intermetallic Hf₃Nb₅Ru₄ (I4/mmm), ε_[001] = +2%, uniaxial / r2SCAN meta-GGA / lattice constant a 4.477 Å / lattice constant c 20.84 Å / density 11.17 g/cm³ / mean distance to the nearest neighbour 2.796 Å / shortest distance from Nb to its first shell of neighbours 2.747 Å / longest distance from Nb to its first shell of neighbours 3.246 Å
barium gold germanide BaAuGe₃ (I4mm) / r2SCAN meta-GGA / lattice constant a 4.688 Å / lattice constant c 10.34 Å / density 8.070 g/cm³ / mean distance to the nearest neighbour 2.794 Å
manganese metasilicate (R-3), +1.6% equibiaxial strain in (0001) / HSE06 hybrid DFT / lattice constant a 4.856 Å / lattice constant c 14.19 Å / density 4.506 g/cm³ / mean distance to the nearest neighbour 1.846 Å / shortest distance from O to its first shell of neighbours 1.788 Å / longest distance from O to its first shell of neighbours 2.076 Å [experiment: unstrained MnSiO3 (rhodonite, triclinic, P-1): density = 3.72 g/cm³]
wurtzite BAs (P63mc), -4.5% uniaxial strain along [0001] / r2SCAN meta-GGA / lattice constant a 3.378 Å / lattice constant c 5.327 Å / density 5.408 g/cm³ / mean distance to the nearest neighbour 2.018 Å / shortest distance from As to its first shell of neighbours 2.018 Å / longest distance from As to its first shell of neighbours 2.054 Å [experiment: unstrained BAs (zincblende, F-43m): density = 5.22 g/cm³ (300 K)]
ordered MgSn₀.₅Si₀.₅N₂ (I-42m) / r2SCAN meta-GGA / lattice constant a 4.512 Å / lattice constant c 9.473 Å / density 4.330 g/cm³ / mean distance to the nearest neighbour 1.880 Å / shortest distance from Si to its first shell of neighbours 1.766 Å / longest distance from Si to its first shell of neighbours 1.766 Å
Ge5C (P21) / r2SCAN meta-GGA / lattice constant a 5.595 Å / lattice constant b 6.125 Å / lattice constant c 6.089 Å / density 5.974 g/cm³ / mean distance to the nearest neighbour 2.185 Å / β of the conventional cell 91.71 °
In₅N₂P₂As (R3m), +1.6% equibiaxial strain in (0001) / r2SCAN meta-GGA / lattice constant a 3.996 Å / lattice constant c 48.59 Å / density 5.479 g/cm³ / mean distance to the nearest neighbour 2.351 Å / shortest distance from P to its first shell of neighbours 2.498 Å / longest distance from P to its first shell of neighbours 2.548 Å
L12 Co₃Ta (Pm-3m), +1.6% equibiaxial strain in (111) / r2SCAN meta-GGA / lattice constant a 3.629 Å / density 12.44 g/cm³ / mean distance to the nearest neighbour 2.545 Å / shortest distance from Ta to its first shell of neighbours 2.545 Å / longest distance from Ta to its first shell of neighbours 2.587 Å / strain normal to the (111) plane -0.851 % [experiment: unstrained Co3Ta (Pm-3m): a = 3.647 Å (295 K); unstrained Co3Ta (α, Cu3Au type, Pm-3m): density = 12.25 g/cm³ (X-ray density, metastable phase, X-ray diffraction)]
intermetallic SrTiPt₂Ga (I-4m2), -0.5% equibiaxial strain in (001) / r2SCAN meta-GGA / lattice constant a 4.148 Å / lattice constant c 11.63 Å / density 9.877 g/cm³ / mean distance to the nearest neighbour 2.717 Å / shortest distance from Ga to its first shell of neighbours 2.588 Å / longest distance from Ga to its first shell of neighbours 2.588 Å
CuAu-type In₀.₅Ga₀.₅P / r2SCAN meta-GGA / lattice constant a 4.001 Å / lattice constant c 5.713 Å / density 4.475 g/cm³ / mean distance to the nearest neighbour 2.425 Å / shortest distance from Ga to its first shell of neighbours 2.390 Å / longest distance from Ga to its first shell of neighbours 2.390 Å
CaWO4 (I41/a), -1.5% uniaxial strain along [001] / HSE06 hybrid DFT / lattice constant a 5.282 Å / lattice constant c 11.23 Å / density 6.104 g/cm³ / mean distance to the nearest neighbour 1.888 Å / shortest distance from O to its first shell of neighbours 1.780 Å / longest distance from O to its first shell of neighbours 1.780 Å [experiment: unstrained CaWO4 (scheelite, I41/a): a = 5.244, c = 11.375 Å (303 K, X-ray powder diffraction), density = 6.1 g/cm³ (synthetic)]
magnesium lead selenide MgPb₂Se₃ (P-3m1), -2.4% equibiaxial strain in (0001) / DFT (PBEsol) / lattice constant a 4.057 Å / lattice constant c 10.56 Å / density 7.455 g/cm³ / mean distance to the nearest neighbour 2.882 Å / shortest distance from Mg to its first shell of neighbours 2.763 Å / longest distance from Mg to its first shell of neighbours 2.763 Å
zirconium ditelluride (R-3m) / r2SCAN+D3(BJ) / lattice constant a 3.986 Å / lattice constant c 20.91 Å / density 5.999 g/cm³ / mean distance to the nearest neighbour 2.904 Å / shortest distance from Te to its first shell of neighbours 2.904 Å / longest distance from Te to its first shell of neighbours 2.904 Å [experiment: ZrTe2 (P-3m1): density = 6.38 g/cm³]
TiHfCSi (Pmn2₁) / DFT (PBEsol) / lattice constant a 3.042 Å / lattice constant b 6.955 Å / lattice constant c 5.100 Å / density 8.202 g/cm³ / mean distance to the nearest neighbour 2.220 Å
intermetallic Li₂HfZn₃ (P4/mmm) / r2SCAN meta-GGA / lattice constant a 3.076 Å / lattice constant c 9.757 Å / density 6.990 g/cm³ / mean distance to the nearest neighbour 2.675 Å / mean distance from Zn to its 8 nearest neighbours 2.719 Å
L12 Pd3Sn (Pm-3m), +0.75% biaxial strain in the (111) plane / r2SCAN meta-GGA / lattice constant a 4.012 Å / density 11.26 g/cm³ / mean distance to the nearest neighbour 2.824 Å / shortest distance from Sn to its first shell of neighbours 2.824 Å / longest distance from Sn to its first shell of neighbours 2.850 Å / strain normal to the (111) plane -0.658 % [experiment: unstrained Pd3Sn (ordered Cu3Au type, Pm-3m): a = 3.978 Å]
hafnium molybdenum nitride HfMoN₂ (Pmma) / r2SCAN meta-GGA / lattice constant a 5.557 Å / lattice constant b 2.988 Å / lattice constant c 5.187 Å / density 11.66 g/cm³ / mean distance to the nearest neighbour 2.210 Å
magnesium hafnium arsenide MgHfAs₂ (R-3m) / r2SCAN meta-GGA / lattice constant a 3.847 Å / lattice constant c 19.22 Å / density 7.132 g/cm³ / mean distance to the nearest neighbour 2.728 Å
cesium magnesium gold telluride CsMgAuTe₂ (Cmme) / r2SCAN meta-GGA / lattice constant a 6.928 Å / lattice constant b 15.41 Å / lattice constant c 6.820 Å / density 5.560 g/cm³ / mean distance to the nearest neighbour 2.921 Å
ordered Si₀.₅Ge₀.₁₂₅Sn₀.₃₇₅ (Pmm2) / r2SCAN meta-GGA / lattice constant a 4.170 Å / lattice constant b 8.250 Å / lattice constant c 5.930 Å / density 4.405 g/cm³ / mean distance to the nearest neighbour 2.490 Å / shortest distance from Ge to its first shell of neighbours 2.468 Å
CdAuCuGeS₃Te (P1), 1 GPa / HSE06 hybrid DFT / lattice constant a 5.758 Å / lattice constant b 5.751 Å / lattice constant c 6.804 Å / density 6.064 g/cm³ / mean distance to the nearest neighbour 2.357 Å / shortest distance from Cu to its first shell of neighbours 2.299 Å
indium titanium fluoride In₂TiF₆ (C2/m) / r2SCAN+rVV10 / lattice constant a 6.447 Å / lattice constant b 7.339 Å / density 4.285 g/cm³ / mean distance to the nearest neighbour 2.008 Å / β of the conventional cell 110.8 °
Sn₇Se₅Te₂ (R-3m) / r2SCAN meta-GGA / lattice constant a 4.330 Å / lattice constant c 73.92 Å / density 6.148 g/cm³ / mean distance to the nearest neighbour 3.045 Å / shortest distance from Sn to its first shell of neighbours 3.011 Å / longest distance from Sn to its first shell of neighbours 3.153 Å
intermetallic Nb₂CrMn₃ (P4/mmm) / r2SCAN meta-GGA / lattice constant a 2.969 Å / lattice constant c 8.940 Å / density 8.483 g/cm³ / mean distance to the nearest neighbour 2.548 Å / mean distance from Cr to its 8 nearest neighbours 2.492 Å
intermetallic ZrIr₂Zn (P4/mmm) / r2SCAN meta-GGA / lattice constant a 4.171 Å / lattice constant c 3.565 Å / density 14.49 g/cm³ / mean distance to the nearest neighbour 2.743 Å / shortest distance from Zr to its first shell of neighbours 2.743 Å / longest distance from Zr to its first shell of neighbours 2.949 Å
intermetallic TiCo₂Ni (P4/mmm) / r2SCAN meta-GGA (remark: doubtful) / lattice constant a 3.540 Å / lattice constant c 3.688 Å / density 8.062 g/cm³ / mean distance to the nearest neighbour 2.504 Å
ordered Mg₀.₂₅Cd₀.₇₅S₀.₅Se₀.₅ (R3m) / r2SCAN meta-GGA / lattice constant a 4.206 Å / lattice constant c 41.37 Å / density 4.587 g/cm³ / mean distance to the nearest neighbour 2.563 Å
cobalt dioxide (R-3m) / r2SCAN+D3(BJ) / lattice constant a 2.775 Å / lattice constant c 13.20 Å / density 5.146 g/cm³ / mean distance to the nearest neighbour 1.852 Å / mean distance from Co to its 6 nearest neighbours 1.852 Å
potassium phosphide (P6₃/mmc) / r2SCAN meta-GGA / lattice constant a 5.676 Å / lattice constant c 10.04 Å / density 1.758 g/cm³ / mean distance to the nearest neighbour 3.299 Å / shortest distance from K to its first shell of neighbours 3.277 Å / longest distance from K to its first shell of neighbours 3.691 Å [experiment: a = 5.691, c = 10.05 Å (Na3As type)]
RhPSe (P2₁3), 10 GPa / HSE06 hybrid DFT / lattice constant a 5.687 Å / density 7.686 g/cm³ / mean distance to the nearest neighbour 2.283 Å / mean distance from the P site to its 4 nearest neighbours 2.305 Å [experiment: RhPSe (pyrite type, P213) at ambient pressure: a = 5.795 Å (298 K, ordered), density = 7.26 g/cm³ (298 K, ordered, X-ray density)]
intermetallic PdAuIn₂ (P-3m1), +3% equibiaxial strain in (0001) / r2SCAN meta-GGA / lattice constant a 4.357 Å / lattice constant c 5.387 Å / density 9.994 g/cm³ / mean distance to the nearest neighbour 2.748 Å / shortest distance from In to its first shell of neighbours 2.801 Å / longest distance from In to its first shell of neighbours 2.909 Å
lithium yttrium bismuth telluride Li₂YBiTe₄ (P2/m) / HSE06 hybrid DFT / lattice constant a 7.486 Å / lattice constant b 4.352 Å / lattice constant c 7.570 Å / density 5.879 g/cm³ / mean distance to the nearest neighbour 3.052 Å / β of the conventional cell 109.7 °